Compound  Symmetry  Case  Theory  Remark  Result  measured
Ga3AlP2As2  Cm  -  PBEsol  -  density 4.338 g/cc; average distance from each atom to its closest neighbor 2.382 Å; average nearest-neighbor distance around Al (CN = 4) 2.406 Å  -
In2PAs  P1  Sn substituting for In (site 2 of 6), 1 in 12  PBE  -  cell length a 4.313 Å; cell parameter along the b axis 7.442 Å; c lattice constant 11.35 Å; ⟨d⟩ from the doped site to its 4 NNs 2.644 Å; atomic volume change ΔΩ/Ω0 1.099 %  -
ZnMgO2  P3m1  (11-20) surface plane, 9.9 Å thick layer  PBE  -  E_vac − E_CBM 3.68 eV  -
PdPtTi2Si2  Pmn21  (1 0 0) surface plane, 5.7 Å thick layer  r²SCAN  -  vacuum work function 4.53 eV  -
CdZnSSe  P3m1  (11-20) surface, 8.2 Å film  PBE  -  γ_surf 0.17 J m⁻²  -
SnSi5Ge6  P3m1  -  B3LYP  -  calculated largest energy gap near the Fermi level 0.488 eV; calculated E_LUMO − E_HOMO 0.488 eV  -
MoW3Si8  Immm  (0 1 0) surface plane, 11.8 Å thick layer  PBEsol  doubtful: it includes the strain energy of another functional's geometry  γ_surf 2.73 J m⁻²  -
CrOCl  Pmmn  two-dimensional (2D) nanosheet, 3 ML  rVV10  -  net spin moment 1.00 Bohr magnetons per atom  -
lacunar spinel GaV4S8  F-43m  -  PBEsol  -  net spin moment 0.33 Bohr magnetons per atom  saturation moment per atom = 0.062 μB
AlSc3N4  R-3m  (11-20) surface plane, 7.8 Å thick layer  r²SCAN  -  E_vac − E_CBM 2.90 eV  -
Ge3SSeTe  Cm  (0 1 0) surface plane, 6.0 Å thick layer  HSE06@PBE  -  calculated Eg 1.06 eV  -
Sn3Ge3Se3Te2S  Amm2  -  PBEsol  doubtful: the cell and its end members may not have kept one structure  ΔE_mix vs. Amm2 SnGeSeTe and Amm2 SnGeSeS 11.57 meV per atom  -
NbTaC2  C2/m  (1 0 0) surface plane, 22.4 Å thick layer  PBE  -  vacuum work function 3.65 eV  -
Fe2SbAsS2  P-1  (0 1 0) surface plane, 10.8 Å thick layer  SCAN  doubtful: it includes the strain energy of another functional's geometry  γ_surf 1.18 J m⁻²  -
Ga6As2PSb3  P31m  -  PBEsol+D3(BJ)  -  density of states within about 0.4 eV of the Fermi energy 0.069 states/eV per atom  -
SnGeSi  C2/m  (1 0 0) surface plane, H-capped slab of thickness 12.4 Å  HSEsol  -  calculated Eg 1.05 eV  -
InTe  R3m  -  r²SCAN+rVV10  -  calculated Eg 0.50 eV  InTe (I4/mcm): band gap = 0.22 eV (polycrystal, optical absorption)
diamond cubic Si  Fd-3m  -  PW91  -  V/N 20.5 Å³/atom  volume = 20.02 Å³/atom (diffraction)
NiCo2Si6  P-3m1  neutral Si-site vacancy (next to 3 Co, 1 Ni and 6 Si), 36-atom cell, chemical potentials of the pure elements  PBE  -  defect formation enthalpy ΔHf 2.08 eV  -
Ge2SbBiSe5  P3m1  two-dimensional (2D) nanosheet, 1L  rev-vdW-DF2  -  cleaving energy 0.32 J m⁻²  -
Ag  R-3m  (0001) surface plane, 4.7 Å thick layer  PBEsol  -  γ_surf 1.00 J m⁻²  Ag (Fm-3m): mean surface energy = 1.14 J/m² (crystal-vapour)
Bi2O2S  I4/mmm  (1 0 0) surface plane, 3.8 Å thick layer  SCAN  -  calculated Eg 1.83 eV  -
MgPb3I8  P2/m  neutral H interstitial, 24-atom cell, from the pure elements  rSCAN  doubtful: it includes the strain energy of another functional's geometry  defect formation enthalpy ΔHf 2.16 eV  -
GeBiSbTe4  P2  -  PBE  -  V/N 34.2 Å³/atom  -
GeSi2N4  Imma  -  optB88-vdW  -  calculated largest energy gap near the Fermi level 1.838 eV; calculated E_LUMO − E_HOMO 1.838 eV  -
Mn2CdSi  P4/mmm  -  PBEsol  without LO-TO splitting  highest Γ-point phonon frequency 379 cm-1  -
Ca2CuAl7  Cmm2  Zn substituting for Al (site 5 of 5), 1 in 21  PBEsol  -  density of states within about 0.4 eV of the Fermi energy 0.274 states/eV per atom  -
MgAg2SnS4  I-4  Bi substituting for Sn, 1 in 4  r²SCAN  -  calculated largest energy gap near the Fermi level 0.938 eV; calculated E_LUMO − E_HOMO 0.000 eV  -
Sn2GeBi3Sb3Se12  -  sheet  revPBE  doubtful: it includes the strain energy of another functional's geometry  mixing enthalpy ΔH_mix with respect to GeBiSbSe4 and SnBiSbSe4 in the same 2D structure -1.085 meV per atom  -
Al4GaScIn2O12  P1  -  HSEsol  doubtful: it includes the strain energy of another functional's geometry  ΔE_mix vs. Cm InGaAl2O6 and Cm InScAl2O6 3.841 meV per atom  -
CrZrHfN3  P3m1  neutral H in an interstitial position, calculated in a cell of 24 atoms  LDA  -  density of states within about 0.4 eV of the Fermi energy 0.326 states/eV per atom; spin polarization around the Fermi energy -7.27 %; total magnetization of the cell 7.707 Bohr magnetons; highest spin magnetic moment among all atomic sites 1.944 Bohr magnetons  -
Al2PAs  Pmn21  (1 1 0) surface plane, 10.2 Å thick layer  PW91  -  calculated direct band gap 1.835 eV  -